Relaxed structures from a DFT study of Er on Mo's site in MoTe2 (P63/mmc)

They can include metastable forms and reference structures, such as a clean host or a free molecule. Learned potentials proposed many of the starting structures, and made any amorphous part.

A periodic cell (ErMo17Te36, charge -1, net moment 2 μB), relaxed in HSE06:
54
Lattice="10.6266 0 0 5.3133 9.2029 0 0 0 14.1809" pbc="T T T"
Te 1.93 0.929 1.684
Te 8.72 0.944 1.681
Te 5.335 0.994 1.704
Te 10.622 4.297 1.658
Te 8.886 7.17 1.707
Te 12.379 7.189 1.71
Te 3.504 4.07 1.832
Te 7.098 4.075 1.8
Te 5.311 7.181 1.807
Mo 3.661 1.937 3.542
Mo 7.002 1.992 3.542
Er 10.622 2.089 3.541
Mo 5.316 5.115 3.542
Mo 8.832 5.23 3.542
Mo 12.364 5.262 3.542
Mo 7.195 8.104 3.542
Mo 14.072 8.136 3.542
Mo 10.629 8.181 3.542
Te 3.504 4.07 5.252
Te 7.099 4.075 5.284
Te 5.312 7.181 5.277
Te 1.931 0.928 5.398
Te 8.72 0.943 5.403
Te 5.335 0.992 5.379
Te 10.621 4.294 5.427
Te 8.886 7.169 5.377
Te 12.38 7.187 5.375
Te 3.544 2.046 8.862
Te 7.083 2.046 8.862
Te 10.628 2.045 8.858
Te 5.311 5.112 8.854
Te 8.852 5.111 8.861
Te 12.4 5.112 8.86
Te 7.082 8.177 8.862
Te 10.626 8.181 8.862
Te 14.169 8.179 8.861
Mo 1.776 1.025 10.632
Mo 5.317 1.026 10.634
Mo 8.86 1.026 10.632
Mo 3.549 4.095 10.632
Mo 7.082 4.096 10.633
Mo 10.63 4.095 10.632
Mo 5.316 7.155 10.632
Mo 8.857 7.159 10.632
Mo 12.402 7.16 10.632
Te 3.543 2.046 12.404
Te 7.085 2.046 12.404
Te 10.628 2.045 12.406
Te 5.311 5.111 12.411
Te 8.852 5.111 12.402
Te 12.4 5.113 12.403
Te 7.083 8.176 12.403
Te 10.626 8.178 12.402
Te 14.169 8.178 12.402

A periodic cell (ErMo17Te36, charge -2, net moment 1 μB), relaxed in HSE06 with forces of up to 0.12 eV/Å left:
54
Lattice="10.6266 0 0 5.3133 9.2029 0 0 0 14.1809" pbc="T T T"
Te 1.923 0.928 1.649
Te 5.316 1 1.716
Te 8.723 0.95 1.686
Te 10.619 4.284 1.665
Te 8.877 7.188 1.716
Te 12.38 7.182 1.73
Te 3.514 4.071 1.832
Te 7.112 4.075 1.811
Te 5.312 7.173 1.8
Mo 3.628 1.95 3.542
Mo 7.002 1.974 3.541
Er 10.668 2.057 3.542
Mo 5.332 5.114 3.542
Mo 8.851 5.25 3.542
Mo 12.369 5.23 3.542
Mo 7.165 8.112 3.542
Mo 14.097 8.139 3.543
Mo 10.622 8.194 3.542
Te 3.514 4.071 5.253
Te 7.113 4.074 5.271
Te 5.313 7.173 5.286
Te 1.924 0.927 5.434
Te 8.724 0.95 5.398
Te 5.316 0.999 5.368
Te 10.619 4.282 5.419
Te 8.878 7.186 5.368
Te 12.381 7.181 5.355
Te 3.543 2.047 8.859
Te 7.082 2.045 8.86
Te 10.627 2.047 8.856
Te 5.311 5.111 8.85
Te 8.85 5.112 8.859
Te 12.399 5.113 8.857
Te 7.08 8.177 8.859
Te 10.624 8.181 8.858
Te 14.169 8.181 8.858
Mo 1.776 1.026 10.631
Mo 5.316 1.026 10.634
Mo 8.861 1.028 10.632
Mo 3.549 4.096 10.632
Mo 7.081 4.096 10.632
Mo 10.63 4.097 10.633
Mo 5.315 7.154 10.632
Mo 8.856 7.16 10.632
Mo 12.401 7.161 10.63
Te 3.542 2.046 12.407
Te 7.084 2.044 12.406
Te 10.628 2.046 12.408
Te 5.311 5.111 12.413
Te 8.85 5.112 12.405
Te 12.4 5.114 12.405
Te 7.08 8.177 12.405
Te 10.625 8.178 12.406
Te 14.168 8.179 12.404

A periodic cell (ErMo17Te36, charge -3), relaxed in HSE06:
54
Lattice="10.6266 0 0 5.3133 9.2029 0 0 0 14.1809" pbc="T T T"
Te 1.913 0.924 1.663
Te 8.717 0.931 1.671
Te 5.318 0.994 1.74
Te 10.625 4.242 1.664
Te 12.387 7.159 1.745
Te 3.515 4.06 1.823
Te 7.099 4.068 1.805
Te 5.313 7.162 1.807
Te 8.87 7.153 1.772
Mo 3.604 1.963 3.545
Mo 7.01 1.994 3.544
Er 10.626 2.026 3.545
Mo 5.314 5.1 3.545
Mo 8.859 5.153 3.545
Mo 12.37 5.183 3.545
Mo 7.133 8.139 3.546
Mo 14.104 8.122 3.547
Mo 10.637 8.174 3.545
Te 3.514 4.061 5.266
Te 7.1 4.068 5.282
Te 5.313 7.161 5.286
Te 8.87 7.152 5.318
Te 12.387 7.157 5.346
Te 1.914 0.924 5.427
Te 8.718 0.93 5.419
Te 5.319 0.993 5.35
Te 10.625 4.24 5.426
Te 3.543 2.032 8.86
Te 7.082 2.031 8.861
Te 10.626 2.032 8.858
Te 5.311 5.098 8.851
Te 8.851 5.098 8.859
Te 12.398 5.098 8.859
Te 7.081 8.162 8.859
Te 10.623 8.166 8.858
Te 14.168 8.166 8.859
Mo 1.776 1.01 10.635
Mo 5.315 1.011 10.638
Mo 8.859 1.012 10.636
Mo 3.549 4.081 10.636
Mo 7.08 4.082 10.636
Mo 10.629 4.083 10.637
Mo 5.315 7.14 10.636
Mo 8.856 7.146 10.636
Mo 12.4 7.147 10.634
Te 3.541 2.031 12.413
Te 7.083 2.031 12.413
Te 10.627 2.031 12.414
Te 5.311 5.097 12.421
Te 8.85 5.098 12.413
Te 12.399 5.1 12.412
Te 7.081 8.163 12.412
Te 10.624 8.163 12.414
Te 14.168 8.164 12.41

A periodic cell (ErMo17Te36, net moment 1 μB), relaxed in DD-RSH-CAM:
54
Lattice="10.6266 0 0 5.3133 9.2029 0 0 0 14.1809" pbc="T T T"
Te 1.94 0.911 1.669
Te 8.711 0.94 1.665
Te 5.321 0.995 1.7
Te 10.616 4.299 1.678
Te 8.89 7.182 1.682
Te 12.373 7.184 1.697
Te 3.512 4.073 1.813
Te 7.109 4.086 1.801
Te 5.315 7.184 1.798
Mo 3.652 1.962 3.541
Mo 6.988 1.985 3.54
Er 10.635 2.046 3.542
Mo 5.314 5.114 3.542
Mo 8.851 5.267 3.543
Mo 12.371 5.251 3.543
Mo 7.205 8.09 3.54
Mo 14.062 8.127 3.542
Mo 10.618 8.179 3.541
Te 3.513 4.071 5.271
Te 7.108 4.084 5.282
Te 5.317 7.183 5.286
Te 1.944 0.909 5.412
Te 8.711 0.939 5.418
Te 5.323 0.993 5.382
Te 10.617 4.295 5.409
Te 8.89 7.181 5.402
Te 12.375 7.182 5.387
Te 3.543 2.047 8.859
Te 7.082 2.046 8.861
Te 10.627 2.045 8.855
Te 5.311 5.111 8.85
Te 8.851 5.112 8.86
Te 12.399 5.112 8.858
Te 7.081 8.177 8.862
Te 10.626 8.181 8.861
Te 14.17 8.179 8.86
Mo 1.776 1.028 10.633
Mo 5.316 1.028 10.633
Mo 8.861 1.028 10.633
Mo 3.549 4.096 10.632
Mo 7.081 4.096 10.632
Mo 10.631 4.095 10.632
Mo 5.316 7.154 10.632
Mo 8.858 7.161 10.633
Mo 12.402 7.161 10.632
Te 3.543 2.047 12.407
Te 7.083 2.046 12.406
Te 10.627 2.046 12.41
Te 5.311 5.111 12.414
Te 8.851 5.112 12.404
Te 12.4 5.113 12.406
Te 7.081 8.177 12.404
Te 10.627 8.18 12.404
Te 14.169 8.178 12.404

A periodic cell (ErMo17Te36, charge -1), relaxed in DD-RSH-CAM with forces of up to 0.12 eV/Å left:
54
Lattice="10.6266 0 0 5.3133 9.2029 0 0 0 14.1809" pbc="T T T"
Te 10.621 4.303 1.644
Te 1.935 0.925 1.669
Te 8.719 0.943 1.662
Te 5.336 0.994 1.697
Te 8.887 7.17 1.7
Te 12.38 7.189 1.703
Te 3.502 4.069 1.83
Te 7.098 4.075 1.797
Te 5.311 7.184 1.805
Mo 3.658 1.931 3.542
Mo 7.006 1.986 3.542
Er 10.622 2.089 3.541
Mo 5.312 5.117 3.542
Mo 8.836 5.231 3.542
Mo 12.36 5.261 3.542
Mo 7.198 8.108 3.541
Mo 14.069 8.14 3.542
Mo 10.63 8.18 3.542
Te 3.502 4.068 5.254
Te 7.099 4.075 5.286
Te 5.313 7.184 5.28
Te 1.935 0.924 5.412
Te 8.719 0.942 5.422
Te 5.336 0.991 5.386
Te 10.62 4.3 5.441
Te 8.887 7.169 5.383
Te 12.381 7.187 5.381
Te 5.311 5.112 8.849
Te 3.544 2.046 8.858
Te 7.083 2.046 8.858
Te 10.627 2.045 8.854
Te 8.852 5.11 8.857
Te 12.4 5.112 8.856
Te 7.082 8.176 8.858
Te 10.626 8.181 8.859
Te 14.169 8.179 8.857
Mo 1.776 1.025 10.632
Mo 5.317 1.027 10.634
Mo 8.86 1.026 10.632
Mo 3.549 4.095 10.632
Mo 7.082 4.096 10.633
Mo 10.63 4.095 10.632
Mo 5.316 7.155 10.632
Mo 8.857 7.159 10.631
Mo 12.402 7.16 10.632
Te 3.542 2.045 12.408
Te 7.085 2.046 12.408
Te 10.627 2.044 12.41
Te 5.311 5.111 12.416
Te 8.852 5.111 12.406
Te 12.4 5.112 12.407
Te 7.082 8.176 12.407
Te 10.626 8.178 12.405
Te 14.169 8.178 12.406

A periodic cell (ErMo17Te36, charge -2, net moment 1 μB), relaxed in DD-RSH-CAM with forces of up to 0.16 eV/Å left:
54
Lattice="10.6266 0 0 5.3133 9.2029 0 0 0 14.1809" pbc="T T T"
Te 1.927 0.925 1.635
Te 8.721 0.949 1.667
Te 5.319 1 1.708
Te 10.618 4.291 1.653
Te 8.878 7.188 1.709
Te 12.381 7.184 1.721
Te 3.511 4.07 1.831
Te 7.113 4.074 1.808
Te 5.312 7.174 1.797
Mo 3.628 1.941 3.542
Mo 7.007 1.969 3.541
Er 10.665 2.057 3.542
Mo 5.333 5.114 3.542
Mo 8.852 5.25 3.542
Mo 12.362 5.236 3.542
Mo 7.168 8.114 3.542
Mo 14.094 8.145 3.543
Mo 10.622 8.195 3.542
Te 3.511 4.07 5.253
Te 7.113 4.073 5.274
Te 5.312 7.173 5.289
Te 1.928 0.924 5.449
Te 8.722 0.948 5.417
Te 5.32 0.998 5.376
Te 10.618 4.289 5.432
Te 8.879 7.186 5.375
Te 12.382 7.183 5.363
Te 5.311 5.111 8.845
Te 3.543 2.047 8.855
Te 7.082 2.045 8.856
Te 10.627 2.047 8.852
Te 8.85 5.112 8.855
Te 12.399 5.112 8.853
Te 7.08 8.176 8.855
Te 10.623 8.181 8.854
Te 14.169 8.181 8.854
Mo 1.776 1.026 10.631
Mo 5.316 1.026 10.634
Mo 8.861 1.028 10.632
Mo 3.549 4.096 10.632
Mo 7.081 4.096 10.632
Mo 10.63 4.097 10.633
Mo 5.315 7.154 10.632
Mo 8.856 7.16 10.632
Mo 12.401 7.161 10.63
Te 3.541 2.046 12.411
Te 7.084 2.044 12.41
Te 10.628 2.046 12.412
Te 5.311 5.111 12.418
Te 8.85 5.112 12.409
Te 12.4 5.114 12.409
Te 7.08 8.177 12.408
Te 10.625 8.177 12.41
Te 14.168 8.179 12.408

A periodic cell (ErMo17Te36, charge -3), relaxed in DD-RSH-CAM with forces of up to 0.13 eV/Å left:
54
Lattice="10.6266 0 0 5.3133 9.2029 0 0 0 14.1809" pbc="T T T"
Te 1.918 0.921 1.649
Te 8.713 0.928 1.657
Te 5.319 0.994 1.734
Te 10.625 4.25 1.651
Te 12.387 7.16 1.739
Te 3.513 4.059 1.822
Te 7.1 4.067 1.803
Te 5.312 7.164 1.805
Te 8.87 7.153 1.768
Mo 3.603 1.957 3.545
Mo 7.012 1.989 3.544
Er 10.626 2.026 3.545
Mo 5.314 5.1 3.545
Mo 8.864 5.153 3.545
Mo 12.364 5.185 3.545
Mo 7.135 8.143 3.546
Mo 14.101 8.126 3.547
Mo 10.636 8.173 3.545
Te 3.513 4.06 5.268
Te 7.101 4.067 5.284
Te 5.313 7.163 5.288
Te 8.87 7.152 5.322
Te 1.92 0.921 5.441
Te 8.713 0.927 5.434
Te 5.32 0.993 5.356
Te 10.625 4.247 5.439
Te 12.387 7.158 5.351
Te 5.31 5.098 8.846
Te 3.543 2.031 8.856
Te 7.081 2.031 8.858
Te 10.626 2.032 8.855
Te 8.851 5.098 8.855
Te 12.398 5.098 8.855
Te 7.081 8.162 8.855
Te 10.622 8.166 8.854
Te 14.168 8.165 8.855
Mo 1.776 1.01 10.634
Mo 5.315 1.011 10.638
Mo 8.859 1.012 10.636
Mo 3.549 4.082 10.636
Mo 7.08 4.083 10.636
Mo 10.629 4.083 10.638
Mo 5.315 7.139 10.636
Mo 8.855 7.145 10.636
Mo 12.4 7.147 10.634
Te 3.541 2.031 12.418
Te 7.083 2.031 12.417
Te 10.627 2.03 12.417
Te 5.311 5.097 12.426
Te 8.849 5.098 12.417
Te 12.399 5.099 12.416
Te 7.081 8.163 12.416
Te 10.624 8.163 12.418
Te 14.168 8.164 12.414
